Calculated properties

Formula  Space group  System  Theory  Remark  Cell volume per atom [A^3/atom]  experiment
BaBiSe3  #2  -  MACE-MPA-0 (machine-learned potential)  -  33  BaBiSe3 (P212121): volume = 30.14 Å³/atom (diffraction)
Bi3SbTe6  R-3m  R-3m order with 0% unlike pairs  GFN1-xTB (tight binding)  -  30  -
Pd2Pt6In  Imm2  -  SevenNet-l3i5 (machine-learned potential)  -  16  -
Na2CoF6  #225  -  CHGNet 0.3.0 (machine-learned potential)  -  13  -
Ba2ZnAl  #44  (100) biaxial strain, ε = -1.5%  N12  -  30  -
BaSrLaTaO6  #8  +1.5% axial strain in the [001] direction  DFT (PBEsol)  -  15  -
ZnCd5Se3Te3  Pm  -  DFT (r2SCAN)  -  31  -
Ag5Ge  #155  -  hybrid DFT (HSE06)  -  18  -
Mo2TaSnS8  #38  -  rVV10  -  20  -
Nb2Ti3V4  P-3m1  +2% biaxial strain in the (0001) plane  PET-OMat-S (machine-learned potential)  -  16  -
K2Al2S3Te  #5  -  DFT (PBEsol)  -  28  -
PdP2  Pa-3  -  DFT (PBEsol)  -  15  -
C12H10CuN12  #2  (001) biaxial strain, ε = -0.75%  PET-OMat-S+D3(BJ) (machine-learned potential)  -  11  unstrained C12H10CuN12 (P-1): volume = 10.92 Å³/atom (293 K, diffraction)
LiNbO3-type ZnSnO3  R3c  -  SevenNet-0 (machine-learned potential)  -  12  -
CrTiNbN3  #156  (10-10) biaxial strain, ε = +0.75%  SevenNet-0 (machine-learned potential)  -  10  -
CH6F6N3As  R-3m  at 1.5 GPa  r²SCAN+rVV10  -  9  -
NbCo2NiSi5  #156  +0.5% axial strain in the [1-100] direction  GFN1-xTB (tight binding)  -  15  -
AuInTeSe  #99  -  DFT (PBEsol)  -  24  -
MgTi3Ru4  R-3m  +2% biaxial strain in the (0001) plane  r²SCAN+SOC  -  15  -
Ga2S2Te  #109  +0.5% axial strain in the [100] direction  DFT (r2SCAN)  -  26  -
Cu6BiSn  #187  -  DFT-LDA  -  14  -
BaLaSe2F  #129  -  PET-MAD-S 1.6+D3(BJ) (machine-learned potential)  -  28  -
Cu3In2Bi  Amm2  at 5 GPa  PET-MAD-S 1.6 (machine-learned potential)  -  18  -
Co3Ni2Si5  #123  -  hybrid DFT (HSE06)  -  11  -
MgAc2O4  #139  -  sX-LDA  -  14  -
Ta4V3CrFe4  #10  -  PET-OMat-S (machine-learned potential)  -  14  -
Ir2Ni  #164  (11-20) biaxial strain, ε = +0.75%  DFT (PBEsol)  -  13  -
BaLi2Si  #194  -  DFT (PBEsol)  -  24  BaLi2Si (Pmmn): volume = 25.00 Å³/atom (diffraction)
WMoIr2Co4  #38  (001) biaxial strain, ε = +0.5%  MACE-MPA-0 (machine-learned potential)  -  13  -
GeP  P-3m1  -  r²SCAN+D3(BJ)  doubtful: it relaxed to a cell whose proportions differ from the given one's by over 8%  21  GeP (C2/m): volume = 20.75 Å³/atom (90 K, diffraction)
Gd2NBi  #129  -  SevenNet-l3i5 (machine-learned potential)  -  24  -
In4GaB2N7  Imm2  -  DFT (r2SCAN)  -  12  -